{"formula": "Ta5Si3", "sg": "No. 69", "xc": "r2SCAN+rVV10", "D(E) averaged from about 0.4 eV below to about 0.4 eV above E_F [states/eV per atom]": 0.335}
{"formula": "CoPd", "sg": "No. 156", "xc": "DFT (PBEsol)", "D(E) averaged from about 0.4 eV below to about 0.4 eV above E_F [states/eV per atom]": 1.025, "spin polarization ratio near the Fermi energy [%]": -62.47, "max. atomic spin moment m_s [μ_B]": 1.986, "experiment": "CoPd (alloy, Fm-3m): ordered moment 2 μB (for Co, neutron diffuse scattering)"}
{"formula": "TiNi3Zn2", "sg": "No. 164", "case": "Ag on the Zn site (site 1 of 3), site fraction 1/12", "xc": "DFT (PBEsol)", "D(E) averaged from about 0.4 eV below to about 0.4 eV above E_F [states/eV per atom]": 0.685}
{"formula": "BaAg2GeSe3S", "sg": "No. 8", "xc": "DFT-LDA", "D(E) averaged from about 0.4 eV below to about 0.4 eV above E_F [states/eV per atom]": 0.036}